First-principles data

According to r²SCAN, the (100) surface of BaCrO4 [I41/amd] (3.9 Å film) has an ionization potential (IP) of 7.05 eV.

According to HSE, Al3Ga2In3P8 [Pm] has a formation enthalpy of -0.50 eV per atom.

At the DFT-LDA level, RbAgS3 [C2/c] (remark: doubtful: it includes the strain energy of another functional's geometry) shows a formation enthalpy of -0.51 eV per atom.

At the DFT-LDA level, CrNbOs12W2 [P3m1] shows a near-Fermi-level density of states (DOS, window half-width ≈ 0.4 eV) of 0.860 states/eV per atom.

According to r²SCAN, Ca3Mg3Ni4O12 [Cmmm] has a near-Fermi-level density of states (DOS, window half-width ≈ 0.4 eV) of 0.215 states/eV per atom, an electron spin polarization in an energy window around EF of 53.11 % and a maximum local spin moment of 0.887 Bohr magnetons.

According to r²SCAN, cubic Ag2MoO4 has a formation enthalpy of -1.35 eV per atom. In experiments on it, the formation enthalpy is -840.9 kJ/mol, or -1.245 eV per atom.

According to DFT-LDA, a (10-10) surface slab of Al3NiSc3Si2 (around 11 Å in thickness, indices relative to the ordered structure's axes, outermost Sc exchanged for Ti) has a near-Fermi-level density of states (DOS, window half-width ≈ 0.2 eV) of 0.584 states/eV per atom.

At the GGA-PBEsol level, Pt2SnY2 [P4/mbm] shows a near-Fermi-level density of states (DOS, window half-width ≈ 0.2 eV) of 0.498 states/eV per atom, a GH of 42.09 GPa, an E_Hill of 112.3 GPa, an elastic tensor component C11 of 157.7 GPa, an elastic tensor component C12 of 90.45 GPa and an elastic tensor component C13 of 93.16 GPa.

At the r2SCAN+rVV10 level, NbScSi [P4/nmm] shows a near-Fermi-level density of states (DOS, window half-width ≈ 0.2 eV) of 0.922 states/eV per atom.

According to r²SCAN, the (100) surface of Mn3Zn2Ga2 [C2/m] (4.5 Å film) (remark: doubtful) has an electron spin polarization in an energy window around EF of -47.67 %.

At the GGA-PBEsol level, Zr substituting for Ta in Ta2O5 [Pmmn] (25% Zr) (remark: doubtful) shows a total spin magnetic moment of the cell of 0.305 Bohr magnetons and a maximum local spin moment of 0.199 Bohr magnetons.

According to GGA-PBEsol, K replacing Ba (KBa) in As2BaMgSn [Cc] (substitution level 1/6) has an a-axis lattice constant of 4.529 Å, a length of lattice vector b of 17.00 Å, a cell length c of 7.052 Å, a doped-site bond distance d_avg, averaged over the 11 nearest neighbours of 3.583 Å and a relative variation of the volume per atom of -0.809 %.

At the DFT-LDA level, the (10-10) surface of Mo2PtC [P-3m1] (10.0 Å film) (remark: doubtful: it includes the strain energy of another functional's geometry) shows a specific surface energy of 2.43 J/m2.

According to vdW-DF, Cu4La5Zn [P4/mmm] (remark: doubtful: it includes the strain energy of another functional's geometry) has a formation enthalpy of -0.20 eV per atom.

According to rVV10, a two-dimensional (2D) nanosheet of C2MnO6 [R-3] (number of layers: 2) has an E_vac − E_CBM of 6.24 eV.

According to HSE, neutral antisite Ni on the Al sublattice (NiAl) (14-fold site) in Al2NiRu2 [I4mm] (25 atoms per supercell) has a near-Fermi-level density of states (DOS, window half-width ≈ 0.4 eV) of 0.680 states/eV per atom.

According to HISS, KLiMgO2 [C2/m] has a calculated electronic band gap of 6.02 eV.

According to DFT-LDA, La2AsTe [R-3m] has a near-Fermi-level density of states (DOS, window half-width ≈ 0.2 eV) of 0.476 states/eV per atom and an average band velocity magnitude at EF of 4.990 10⁵ m/s.

At the r²SCAN level, the (110) surface of FeIrCo4 [Pmmm] (4.1 Å film) (remark: not the ground state) shows a near-Fermi-level density of states (DOS, window half-width ≈ 0.2 eV) of 0.985 states/eV per atom, an electron spin polarization in an energy window around EF of -49.02 % and a maximum local spin moment of 2.991 Bohr magnetons.

At the r²SCAN level, Al6CuPt [Pmmm] shows a near-Fermi-level density of states (DOS, window half-width ≈ 0.4 eV) of 0.305 states/eV per atom.

According to GGA-PBEsol, a (010)-oriented Al3CoCu2Hf2Zr surface [Amm2] (t_film = 5.6 Å) has an electron work function of 3.53 eV.

According to DFT-LDA, Pb replacing Ba (PbBa) in rhombohedral BaCN2 (substitution level 1/12) has a calculated widest DOS gap near the Fermi level EF of 2.770 eV and a calculated E_gap (HOMO-LUMO) of 2.770 eV.

At the rVV10 level, Mo4ReS9Te [Cm] shows a net magnetic moment μ of 0.03 μB/atom.

At the r²SCAN level, a neutral Zr vacancy defect (VZr) in SnTe8Zr3 [P63mc] (24 atoms per supercell) shows a near-Fermi-level density of states (DOS, window half-width ≈ 0.4 eV) of 0.343 states/eV per atom.